r²SCAN run on ThCuGeP (space group P4/nmm) finished: calculated density = 8.63 g/cc, energy above the lowest-energy combination of other phases = 55 meV per atom, E_coh = 5.10 eV/atom, Fermi-level density of states = 0.12 per eV per atom
r²SCAN run on AlRu2Y2 (space group I4/mmm, no. 139) finished: heat of formation = -0.3 eV/atom
optB86b-vdW run on AsF9Pb (space group P-1, no. 2) finished: calculated density = 4.96 g/cc, energy above the lowest-energy combination of other phases = 20 meV per atom
VASP (PBEsol with hybrid band edges) run on CuBr doped to 10^16 cm⁻³ with sodium and grown at 190 °C with the anion chemical potential a fraction 0.7 of the way from the anion-poor to the anion-rich limit finished: log10 of the free hole concentration p in cm⁻³ = 15.14, acceptor binding energy = 0.238 eV, decimal logarithm of the compensation charge density in cm⁻³ = 19.19, decimal logarithm of the solubility in atoms per cubic centimetre = 17.75, chemical-potential supersaturation = -0.161 eV
r²SCAN run on Ca2Cd2ZnO5 (space group R-3m) finished: total magnetic moment per atom = 0.0 μ_B/atom
Our DFT code (PBEsol) run on Si: the Si(001) surface with 1 Ge and 3 O added, and 1 Si removed, structure e16e6d finished: E − E_start = -4.47 eV
a learned potential, on a structure that the potential relaxed and DFT didn't run on Cd2O6PSb (space group Cmc2_1, no. 36) finished: volume after relaxation with a machine-learning interatomic potential instead of DFT = 13.31 A^3/atom, E_f (MLIP energy and geometry, not DFT-relaxed) = -1.909 eV/atom, ΔE_MLIP vs. competing phases (MLIP-relaxed, not DFT-relaxed) = -2 meV per atom
HSE06 run on silicon (111) functionalized with a 2:1 mixed monolayer of fluorine and SH finished: E_vac − E_VBM = 6.27 eV, vacuum level relative to the conduction band minimum = 5.14 eV
r2SCAN+rVV10 run on BaMg2P2 (space group P-3m1, no. 164), (20-21) slab finished: specific surface energy = 0.8 J/m2
r2SCAN+rVV10 run on LaS2Tl (space group R-3m, no. 166) finished: heat of formation = -1.7 eV/atom
PBE run on ordered Ba0.5Ca0.5Si (space group Pmmn, no. 59), (001) slab finished: specific surface energy = 0.2 J/m2
r²SCAN run on GaIrLa (space group P4/nmm, no. 129) finished: volume per atom = 23 A^3/atom
HSE06 run on NbO2I (space group Pnma) finished: calculated minimum direct band gap = 1.90 eV
HSE06 run on Na2O6TeZr (space group P2_1/c, no. 14) finished: calculated minimum direct band gap = 4.62 eV
r²SCAN run on B2CRh2U (space group I4/mmm, no. 139) finished: volume per atom = 12 A^3/atom
r2SCAN+U run on CrHg2O5 (space group C2/m, no. 12) finished: calculated density = 6.62 g/cc
drift-diffusion with the PBEsol/HSE06 barrier run on ZrN on 1.8 nm HfO2 and 0.7 nm SiO2, cap plane with 1 Zr, oxygen plane with 3 vacant, contact plane with 4 vacant, second plane with 2 C finished: Vth = 0.370 V
r²SCAN run on Bi2NiSm (space group P4/nmm, no. 129) finished: heat of formation = -0.3 eV/atom
r²SCAN run on LaPd2Si (space group Pnma, no. 62), (110) slab finished: E_vac − EF = 3.3 eV
PBE run on Rh3TlB (space group Pm-3m) finished: calculated density = 11.97 g/cc, energy above the lowest-energy combination of other phases = 3 meV per atom, E_coh = 5.25 eV/atom, Fermi-level density of states = 0.74 per eV per atom
r2SCAN+rVV10 run on CdSc2Se4 (space group Fd-3m, no. 227), (100) slab finished: semilocal EA = 4.98 eV, ionization potential (semilocal DFT) = 5.80 eV
HSE (33% exact exchange) defect energies in mass action run on AlSb, doped with 10^18.8 cm⁻³ Zn, grown at 800 °C with anion share 0.9 and 10^−1 bar of hydrogen, annealed at 400 °C (remark: in holes, at the solubility limit) finished: common logarithm of the doping limit per cubic centimetre = 20.13
r²SCAN run on InO4Rb2Sc (space group P2/m, no. 10) finished: Eb (hydrogenic donor) = 34.08 meV, donor Bohr radius = 14.7 Å, static dielectric constant for point-charge screening = 14.3
r²SCAN run on Heusler Co2MnSi (space group Fm-3m) finished: heat of formation = -0.5 eV/atom; vs observed: formation enthalpy = -169.6 kJ/mol, or -0.4394 eV/atom (powder, 298 K, high-temperature direct synthesis calorimetry)
r2SCAN+rVV10 run on HfRh3B (space group Pm-3m), (111) surface finished: specific surface energy = 2.7 J/m2
r²SCAN run on Cs5H3Mo4O16 (space group R3, no. 146) finished: calculated density = 3.60 g/cc, energy above the lowest-energy combination of other phases = 75 meV per atom, E_coh = 4.79 eV/atom
r2SCAN+rVV10 run on Ge2O6Sn (space group P4_2/mnm, no. 136) finished: shear elastic modulus = 126 GPa, Young's modulus of elasticity = 322 GPa
Quantum ESPRESSO (PBE, equivalent core) run on Si(O)(O)–CH2–Si dimer capped with hydrogen on the left and chlorine on the right at −1% strain finished: Si 2p CLS (right atom) = 1.16 eV
r²SCAN run on CaLa2PtGe2 (space group P21/m), (10-1) surface finished: E_vac − EF = 2.5 eV
PBE run on Au2Be (space group I4/mmm, no. 139), (001) slab finished: specific surface energy = 0.7 J/m2
r2SCAN+rVV10 run on BiSF (space group R-3m), (0001) surface finished: ionization potential = 6.5 eV
r2SCAN+rVV10 run on LiS4VZn (space group I-4, no. 82), (001) slab finished: specific surface energy = 0.4 J/m2